Calculated properties

| compound | symmetry | lab value | theory | remark | volume per atom [Å³ per atom] |
|---|---|---|---|---|---|
| AuGaSn | F-43m | - | DFT-PBEsol | - | 21.8 |
| In3AlN3As | Cm | - | DFT-r2SCAN | - | 16.6 |
| CV2 | P-3m1 | CV2 (Pbcn): volume 10.99 Å³/atom (diffraction) | GFN1-xTB (tight binding) | - | 10.8 |
| Cs2Be2Br3Cl3 | P1 | - | DFT-r2SCAN | - | 31.9 |
| Au3Ag2 | C2/m | - | r2SCAN+rVV10 | - | 17.1 |
| LiAgZnSiSe3Te | P1 | - | HISS+SOC | - | 24.5 |
| B5P4Sb | Imm2 | - | DFT-r2SCAN | - | 12.8 |
| Sr4Sb2O | I4mm | - | PBEsol+D3 | doubtful | 29.0 |
| ScSbS3 | R3c | - | PET-OMat-S (machine-learned potential) | - | 24.2 |
| TaTi4Al5 | P4/mmm | - | DFT-PBEsol | - | 15.9 |
| TiSnS2Te2 | P3m1 | - | rVV10 | - | 26.6 |
| nickel monoaluminide | Imma | NiAl (Pm-3m): volume 11.96 Å³/atom (diffraction) | DFT-PBEsol | - | 11.9 |
| MgCd2SeSTe | Cm | - | DFT-r2SCAN | - | 28.8 |
| Sc4Zn3AgSn4 | Imm2 | - | PET-OMAD-S (machine-learned potential) | - | 19.5 |
| La2Pt2Cd | C2/m | - | DFT-PBEsol | - | 23.2 |
| TiWPtAl5 | Pmm2 | - | DFT-PBEsol | - | 15.0 |